{"formula": "Fe3Ni2", "sg": "R-3m", "xc": "PBEsol", "remark": "doubtful", "volume per atom [Å^3/atom]": 10}
{"formula": "Al₃B₅N₈", "sg": "P-6m2", "case": "under an applied pressure of 8 GPa", "xc": "r²SCAN+D3(BJ)", "volume per atom [Å^3/atom]": 10}
{"formula": "MgLaIrGe2", "sg": "I-4m2", "xc": "BLYP", "volume per atom [Å^3/atom]": 21}
{"formula": "fergusonite LuTaO₄", "sg": "C2/c", "case": "biaxially strained by -1% in the (100) plane", "xc": "r2SCAN", "volume per atom [Å^3/atom]": 12, "experiment": "unstrained LuTaO4 (P2/c): volume 11.92 Å³/atom (diffraction)"}
{"formula": "Li₂SrGeSe₄", "sg": "I-42m", "case": "under an applied pressure of 0.5 GPa", "xc": "CHGNet 0.3.0 (machine-learned potential)", "volume per atom [Å^3/atom]": 24}
{"formula": "Ru₃Ni₂Al₅", "sg": "P2/m", "case": "biaxially strained by +0.75% in the (001) plane", "xc": "PBEsol", "volume per atom [Å^3/atom]": 13}
{"formula": "HfTiP", "sg": "P-62m", "case": "-0.5% uniaxial deformation along [11-20]", "xc": "r2SCAN", "volume per atom [Å^3/atom]": 16}
{"formula": "ZrTaSTe₃", "sg": "P3m1", "case": "biaxially strained by -1.5% in the (0001) plane", "xc": "r²SCAN+D3(BJ)", "volume per atom [Å^3/atom]": 26}
{"formula": "NbAuMg", "sg": "P6₃/mmc", "xc": "PET-MAD-S 1.6 (machine-learned potential)", "volume per atom [Å^3/atom]": 18}
{"formula": "Co3Ag7", "sg": "C2/m", "xc": "PBEsol", "volume per atom [Å^3/atom]": 15}
{"formula": "Mg₂ZnSnO₄", "sg": "C2/m", "xc": "MACE-MPA-0 (machine-learned potential)", "volume per atom [Å^3/atom]": 12}
{"formula": "LiTiHf2O6", "sg": "I4/m", "xc": "r2SCAN", "volume per atom [Å^3/atom]": 10}
{"formula": "Sc₃Se₂S₂", "sg": "C2/m", "case": "-2% uniaxial deformation along [010]", "xc": "PBEsol", "volume per atom [Å^3/atom]": 21}
{"formula": "Ga₂SiSe", "sg": "Fdd2", "xc": "r²SCAN-L", "volume per atom [Å^3/atom]": 23}
{"formula": "C₆Br₄O₆Ru₂", "sg": "C2/m", "case": "under an applied pressure of 4 GPa", "xc": "r²SCAN+D3(BJ)", "volume per atom [Å^3/atom]": 16}
{"formula": "In2Ga4AsPSb4", "sg": "Cm", "xc": "PBEsol", "volume per atom [Å^3/atom]": 28}
{"formula": "Fr₂KScCl₆", "sg": "Fm-3m", "xc": "HSE06", "volume per atom [Å^3/atom]": 34}
{"formula": "TiMo2Al2", "sg": "P4/mbm", "case": "-3.6% biaxial strain in the (110) plane", "xc": "HSEsol", "volume per atom [Å^3/atom]": 14}
{"formula": "Mo₂GaC MAX phase", "sg": "P6₃/mmc", "case": "-0.8% uniaxial deformation along [0001]", "xc": "PBEsol", "volume per atom [Å^3/atom]": 13}
{"formula": "Y2HfN2S2", "sg": "I4/mmm", "xc": "MACE-MPA-0 (machine-learned potential)", "volume per atom [Å^3/atom]": 17}
{"formula": "C₂H₂N₆O₄", "sg": "P2₁/c", "xc": "r²SCAN+D4", "volume per atom [Å^3/atom]": 11, "experiment": "volume 11.47 Å³/atom (293 K, diffraction)"}
{"formula": "ScAl2Ga2N5", "sg": "I-4m2", "case": "-0.5% biaxial strain in the (001) plane", "xc": "PBEsol", "volume per atom [Å^3/atom]": 11}
{"formula": "K₂TiBr₄I₂", "sg": "C2/m", "xc": "HSE06", "volume per atom [Å^3/atom]": 36}
{"formula": "NiZnCl₆", "sg": "R-3", "xc": "PBEsol", "volume per atom [Å^3/atom]": 20}
{"formula": "NaPdSb", "sg": "P6₃/mmc", "xc": "PET-OMat-S (machine-learned potential)", "volume per atom [Å^3/atom]": 20}
{"formula": "Al₇P₂As₃Sb₂", "sg": "Cm", "xc": "PET-OMat-S (machine-learned potential)", "volume per atom [Å^3/atom]": 24}
{"formula": "Bi₄As₄Se₈TeS₃", "sg": "Pm", "xc": "PET-MAD-S 1.6+D3(BJ) (machine-learned potential)", "volume per atom [Å^3/atom]": 27}
{"formula": "Ca₃Ag₃As₂Sb", "sg": "P-62m", "xc": "r2SCAN", "volume per atom [Å^3/atom]": 22}
{"formula": "UNI", "sg": "P4/nmm", "xc": "r²SCAN+D3(BJ)", "volume per atom [Å^3/atom]": 24, "experiment": "volume 24.43 Å³/atom (diffraction)"}
{"formula": "Ba2BO3Br", "sg": "P321", "xc": "PBEsol", "volume per atom [Å^3/atom]": 24}
{"formula": "TaW₄CrN₆", "sg": "P-6m2", "xc": "r2SCAN", "volume per atom [Å^3/atom]": 10}
{"formula": "HfZrVTe₆", "sg": "R3", "xc": "rVV10", "volume per atom [Å^3/atom]": 30}